Computed values

Formula, Symmetry, Case, Method, Remark, Result, lab value
Au2O3, Fdd2, -, PBEsol, -, unit-cell parameter a 10.47 Å; lattice parameter b 12.83 Å; c 3.922 Å; ρ_calc 11.14 g/cm3; average nearest-neighbor distance 1.982 Å; min. internuclear distance 1.962 Å, "a = 10.52, b = 12.827, c = 3.838 Å (diffraction, on the paper's own axes), density 11.33 g/cm³"
CrSbS3, P3m1, "nanosheet, 3-layer slab", LDA, -, net spin moment 0.59 μ_B/atom, -
WMoS3Se, R3m, "Sb substituting for Se, under -1.5% of biaxial strain in the (0001) plane (on the ordered crystal's own axes), 1 in 4", rev-vdW-DF2, -, substitutional energy 2.18 eV, -
WHfO4, Pmmm, -, optB86b-vdW, doubtful: it includes the strain energy of another functional's geometry, enthalpy of formation -2.75 eV per atom, -
NbTiO4, I-4m2, -, PBE, -, enthalpy of formation -2.78 eV per atom, -
face-centered cubic Pd, -, "(111) surface, slab thickness = 9.0 Å", r²SCAN, -, computed band gap 0.00 eV, "bulk Pd (Fm-3m): band gap 0 eV (a metal, no gap)"
ordered Mg0.5Zn0.5O, P3m1, "(11-20) surface, slab thickness = 4.9 Å", LDA, -, conduction band minimum below the vacuum level 3.90 eV, -
NaLaO2, I41/amd, "(110) surface, slab thickness = 10.2 Å", HSEsol, -, ionization energy 4.51 eV, -
ordered GaSe0.5S0.5, R3m, "nanosheet, 2-layer slab", HSE06@PBE, doubtful, ionization energy 6.42 eV, -
TaNb2VO8, C222, -, PBE, doubtful: it includes the strain energy of another functional's geometry, "energy of mixing ΔE_mix (reference states: Nb3VO8 and Ta3VO8, both in space group C222) -28.42 meV atom⁻¹", -
Cd5S3Te2, I-4m2, -, PBE+D4, doubtful: it includes the strain energy of another functional's geometry, enthalpy of formation -0.55 eV per atom, -
ferroelectric LiTaO3, R3c, -, PBEsol, -, computed band gap 3.70 eV, band gap 4.71 eV (UV absorption edge)
Au, Fm-3m, "(111) surface, 9.4 Å film", PBE, -, workfunction 5.02 eV, "work function 5.3 eV (single crystal, (111) face)"
CuZn, R-3m, -, SevenNet-0 (machine-learned potential), -, average volume per atom 13.0 Å3/atom, CuZn (Pm-3m): volume 12.77 Å³/atom (diffraction)
rock-salt AlAs, Fm-3m, "neutral As-on-Al antisite, 54-atom cell, Al-rich", r²SCAN, -, formation energy E_f 1.62 eV, -
B2 CsCl, -, "(110) surface, slab thickness = 5.7 Å", PBE, -, surface energy γ 0.17 J/m2, -
3R-TaS2, -, -, PBE+D3(BJ), -, average volume per atom 18.7 Å3/atom, TaS2 (Fmm2): volume 35.06 Å³/atom (diffraction)
Hf2Ti2CN3, R3m, "substitutional Zr impurity at the Hf site (next to 6 N), 25% Zr-doped", PBE, -, mean density of states in a window of roughly ±0.4 eV centred on E_F 0.336 states/eV per atom, -
scheelite SrWO4, -, "(001) surface, slab thickness = 5.9 Å", HSE06@PBE, -, ionization energy 8.26 eV, -
ordered MoSi0.5Ge1.5, Pmc21, -, PBEsol, -, unit-cell parameter a 3.415 Å; lattice parameter b 8.486 Å; c 6.247 Å, -
BAlP2, R3m, "neutral Al vacancy, 28-atom cell", LAK, -, net spin magnetic moment per cell 1 Bohr magnetons; maximum local spin moment 0.129 Bohr magnetons, -
ordered PbI1.75Br0.25, -, nanosheet, LDA, -, average nearest-neighbor distance 3.114 Å; out-of-plane distance between the outermost atoms 3.765 Å; unit-cell parameter a 8.865 Å; average nearest-neighbor distance around I (CN = 3) 3.177 Å; average nearest-neighbor distance around Br (CN = 3) 2.995 Å, -
1T-HfSe2, -, "nanosheet, 4-layer slab", LAK, -, computed lowest direct bandgap 1.909 eV, "bulk HfSe2 (1T, P-3m1): smallest direct gap 2.02 eV (reflectivity)"
thortveitite-type Mg2As2O7, -, "(110) surface, slab thickness = 5.1 Å", PBEsol, -, conduction band minimum below the vacuum level 4.24 eV, -
hcp Ru, P63/mmc, "(10-10) surface, slab thickness = 14.1 Å", PBE, -, workfunction 4.80 eV, "work function 4.6 eV (single crystal, (10-10) face, recommended from several methods)"
HfSi2N4, Pm, -, PET-OMat-S (machine-learned potential), -, average volume per atom 12.5 Å3/atom, -
Ni2SbPS6, P31m, "nanosheet, 2-layer slab", rev-vdW-DF2, -, maximum local spin moment 0.649 Bohr magnetons, -
3R-Ta2CS2, R-3m, -, PBE+D3(BJ), -, mean density of states in a window of roughly ±0.4 eV centred on E_F 0.252 states/eV per atom, -
NbAs2, I4/mmm, -, PBEsol, -, unit-cell parameter a 3.400 Å; c 8.476 Å; ρ_calc 8.229 g/cm3; average nearest-neighbor distance 2.751 Å; min. internuclear distance 2.743 Å, "NbAs2 (monoclinic, C2/m): density 7.41 g/cm³"
NbC, I4/mmm, "neutral B in an interstitial position, +1.6% biaxial strain in the (001) plane, 32-atom supercell", rSCAN, -, mean density of states in a window of roughly ±0.4 eV centred on E_F 0.340 states/eV per atom, -
PbCdSeTe, R3m, "(11-20) surface, slab thickness = 6.5 Å", LDA, -, computed lowest direct bandgap 1.706 eV, -
TaNbC, P3m1, -, PBE, doubtful: it includes the strain energy of another functional's geometry, enthalpy of formation -0.59 eV per atom, -